Calculated properties

Q: What does DFT (PBEsol) give for tetragonal IrLaSbO (100) [#129] (10.5 Å thin film)?
A: The work function is 3.6 eV.

Q: What does r2SCAN meta-GGA give for the (100) surface of MoNiSi [Pnma] (8.9 Å film)?
A: The density of states within about 0.2 eV of the Fermi level is 0.548 states/eV per atom.

Task: estimate the r2SCAN meta-GGA result for a neutral missing Se atom in a sheet of Ta₂Te₂Se (supercell size: 30 atoms, reference: pure elements).
Answer: formation energy 3.2 eV

Q: What does AM05 give for tetragonal BiSr₄Te₂Br (100) [#139] (16.4 Å thin film)?
A: The calculated band gap is 1.3 eV.

Task: estimate the mBEEF result for a neutral Si-on-Fe antisite defect in trigonal Fe₂Si₃ [#164] (simulation box of 30 atoms).
Answer: density of states within about 0.4 eV of the Fermi level 0.410 states/eV per atom

Task: estimate the HSE06 hybrid DFT result for LaCoC [P21/c] (remark: doubtful: it includes the strain energy of another functional's geometry).
Answer: formation energy 0.0 eV/atom

Task: estimate the DFT (PBEsol) result for a Ti-for-La substitution in monoclinic LaCO [#12] (substituted fraction x = 1/8).
Answer: lattice constant a 6.921 Å, lattice constant b 3.877 Å, lattice constant c 6.987 Å, mean distance from the doped site to its 4 nearest neighbours 1.992 Å and change in volume per atom -7.076 %

Task: estimate the r2SCAN meta-GGA result for an In-for-Hg substitution (site 2 of 2) in tetragonal AlHg₂CuS₄ [#82] (substituted fraction x = 1/10).
Answer: lattice constant a 5.660 Å, lattice constant c 10.98 Å, mean distance from the doped site to its 4 nearest neighbours 2.538 Å and change in volume per atom 0.824 %

Task: estimate the SG4 result for a (100) surface slab of Sn₃PdBa (thickness ≈ 10 Å, Pt substituted for the outermost Pd).
Answer: calculated band gap 0.0 eV

Q: What does MS0 give for a (110) surface slab of Ga₄Ca₃Si₂ (~8 Å thick, indexed on the ordered crystal's axes, outermost Ca replaced by Y)?
A: The density of states within about 0.2 eV of the Fermi level is 0.308 states/eV per atom.

Task: estimate the DFT (PBEsol) result for tetragonal HgLi₂SiSe₄ (100) [#121] (8.6 Å thin film).
Answer: calculated band gap 0.6 eV

Task: estimate the DFT (PBEsol) result for monoclinic PtIrLa₃ (110) [#12] (8.2 Å thin film).
Answer: work function 2.9 eV

Task: estimate the DFT (PBEsol) result for a (11-20) surface slab of SnAuBa (thickness ≈ 12 Å, Pb substituted for the outermost Sn).
Answer: mean distance to the nearest neighbour 2.981 Å, height between the outermost atoms 10.44 Å and distance from a replaced site to the nearest atom of the rest of the film 2.800 Å

Q: What does MACE-MPA-0 (machine-learned potential) give for a neutral missing Te atom (next to 2 Ca, 3 Sn and 1 Sr) in monoclinic Sn₂CaSrTe₄ [#10] (supercell size: 32 atoms, reference: pure elements)?
A: The formation energy is 2.6 eV.

Task: estimate the r2SCAN meta-GGA result for monoclinic Zn₂Hg₃Se₅ [#8].
Answer: calculated gap between filled and empty levels 0.000 eV

Q: What does SevenNet-0 (machine-learned potential) give for a Ga-for-Mn substitution (11-fold site) in hexagonal Mn₂Ge [#194] (substituted fraction x = 1/24)?
A: The substitution energy is 0.5 eV.

Q: What does r2SCAN+D3(BJ) give for rhombohedral Ga₅N₂As₂Sb [#160]?
A: The volume is 19 Å³/atom.

Task: estimate the r2SCAN meta-GGA result for the (11-20) surface of Hf2NiCu3Al2 [P3m1] (6.2 Å film).
Answer: surface energy 2.1 J/m2

Q: What does DFT-LDA give for a neutral Cu interstitial in AuCu5Sn4 [P1] (30-atom cell)?
A: The density of states within about 0.4 eV of the Fermi level is 0.317 states/eV per atom.

Q: What does r2SCAN+D4 give for monoclinic TlCsF₂ (001) [#12] (10.8 Å thin film)?
A: The calculated smallest direct gap is 4.213 eV.

Q: What does r2SCAN meta-GGA give for a Na-for-Ca substitution in orthorhombic Al₄Ni₂ScCa [#38] (substituted fraction x = 1/4)?
A: The lattice constant a is 6.891 Å, the lattice constant b is 4.008 Å, the lattice constant c is 9.718 Å, the mean distance from the doped site to its 13 nearest neighbours is 3.049 Å and the change in volume per atom is -0.957 %.

Task: estimate the r2SCAN+rVV10 result for Cl substituting for S (site 2 of 3) in Cd4S3Te [R3m] (1 in 12).
Answer: substitution energy 0.6 eV

Experiment gives FeAgS2 (I-42d) a band gap of 0.88 eV (nanostructure, optical measurements on nanowire ensembles).
Q: What does PBE0 give for a Cu-for-Ag substitution in chalcopyrite-type FeAgS₂ (substituted fraction x = 1/16)?
A: The calculated widest gap near the Fermi level is 2.508 eV, the calculated gap between filled and empty levels is 2.508 eV, the net spin moment of the cell is 0.000 μB and the largest spin moment on one atom is 3.737 μB.

Q: What does DFT (PBEsol) give for monoclinic Sn₂Ag₂Si₃GeTe₈ [#12]?
A: The formation energy is 0.0 eV/atom.